Cu$_2$GeTe$_2$S in No. 44 | HSE06 | volume: 24.0 Å³ per atom
TbBiO2Cl2 in P4/nmm | r2SCAN+rVV10 | volume: 17.6 Å³ per atom
CaCo3O(PO4)3 in P21/m | r2SCANh | volume: 11.5 Å³ per atom
AlFeTb in No. 38 | r2SCAN | volume: 18.6 Å³ per atom
Mn$_3$P$_2$O$_8$ in No. 14 | r2SCAN+rVV10 | volume: 11.8 Å³ per atom [observed: volume = 12.00 Å³/atom (diffraction)]
MnNi9Ga2 in P4/mmm | r2SCAN | volume: 11.1 Å³ per atom
Ni$_2$TbGeP in No. 107 | r2SCAN | volume: 14.9 Å³ per atom
Ti$_2$ScN in No. 65 | PBEsol | volume: 14.7 Å³ per atom
perovskite PbCaO$_3$ | r2SCAN | volume: 13.7 Å³ per atom
HfDy$_3$N$_4$ in No. 65 | r2SCAN | volume: 13.6 Å³ per atom
Zn$_3$Cs$_2$S$_4$ in No. 72 | r2SCAN | volume: 25.7 Å³ per atom
MoV$_7$La$_8$O$_{32}$ in No. 1 | HSE06 | volume: 14.0 Å³ per atom
Nb$_2$BaO$_6$ in No. 51 | r2SCAN+rVV10 | volume: 14.0 Å³ per atom [observed: Nb2BaO6 (P21/c): volume = 13.86 Å³/atom (diffraction)]
Zr2ZnAl3 in Cmmm | r2SCAN | volume: 17.8 Å³ per atom
ScIn3S6 in I41/amd | r2SCAN+rVV10 | volume: 23.4 Å³ per atom
Rh$_{23}$FeNb$_8$ in No. 123 | PBEsol | volume: 14.2 Å³ per atom